When TiGa2 [P6/mmm, hexagonal] is calculated with DFT (PBEsol), the mean atomic volume is 15.3 Å3/atom.

We ran DFT (PBE) on YNiC2 [Amm2, orthorhombic] and found that its mean atomic volume is 12.2 Å3/atom.

We ran MACE-MPA-0+D3(BJ) (machine-learned potential) on ZnO [F-43m, cubic] (uniaxially strained by -4.5% along [111]) and found that its mean atomic volume is 11.9 Å3/atom. As measured, unstrained ZnO (P63mc) has a volume of 11.80 Å³/atom (diffraction).

When InN (-1.5% (0001) biaxial strain) is calculated with DFT (PBEsol), the mean atomic volume is 15.1 Å3/atom. In the lab, unstrained InN (P63mc) shows a volume of 15.39 Å³/atom (diffraction).

We ran r2SCAN meta-GGA on Cu [Fm-3m] (+2% uniaxial strain along [111]) and found that its mean atomic volume is 11.5 Å3/atom. As measured, unstrained Cu (Fm-3m) has a volume of 11.60 Å³/atom (diffraction).

We ran PW91 on alpha-Hf and found that its mean atomic volume is 22.4 Å3/atom. Measurements on it find a volume of 22.35 Å³/atom (diffraction).

When CoRuAl2 [P4/mmm] (1 + 1 superlattice) is calculated with DFT-LDA, the mean atomic volume is 12.0 Å3/atom.

We ran SevenNet-l3i5 (machine-learned potential) on KS3Br [R3m] and found that its mean atomic volume is 33.4 Å3/atom.

When LaCu2 [P6/mmm] (at 10 GPa) is calculated with r2SCAN meta-GGA, the mean atomic volume is 18.4 Å3/atom. In experiments on LaCu2 (P6/mmm) at ambient pressure, the volume is 20.81 Å³/atom (diffraction).

When NaAg2 [Fd-3m, cubic] is calculated with DFT (PBE), the mean atomic volume is 21.8 Å3/atom. As measured, NaAg2 (Fd-3m) has a volume of 20.72 Å³/atom (diffraction).

When AlN (+0.5% (0001) biaxial strain) is calculated with DFT (PBEsol), the mean atomic volume is 10.6 Å3/atom. Measurements on unstrained AlN (P63mc) find a volume of 10.43 Å³/atom (diffraction).

When rock-salt SrO [Fm-3m] is calculated with PBEsol+D3(BJ), the mean atomic volume is 16.5 Å3/atom. Experiment gives it a volume of 17.01 Å³/atom (diffraction).